Calculated properties

Formula & Symmetry & Case & Functional & Remark & Result & experiment \\
\hline
PdAu3 & Pmm2 & - & DFT-r2SCAN & - & formation energy -0.06 eV/atom & PdAu3 (alloy, Fm-3m): formation enthalpy -32 kJ/mol (298 K, direct reaction calorimetry) \\
HfZr3O8 & P2/m & - & r2SCAN+D3(BJ) & - & formation energy -3.73 eV/atom & - \\
wurtzite InP & P63mc & -2.4% uniaxial strain along [11-20] & DFT (LDA) & without LO-TO splitting & highest zone-center phonon frequency 339 cm-1 & unstrained InP (zinc blende (B3), F-43m): highest zone-centre phonon 306.9 cm⁻¹ (confocal micro-Raman) \\
VRu$_{2}$Si & Fm-3m & - & DFT-r2SCAN & not the ground state & density 9.066 g/cm³; mean distance to the nearest neighbour 2.557 Å; lattice constant a 5.906 Å; mean distance from the V site to its 8 nearest neighbours 2.557 Å & - \\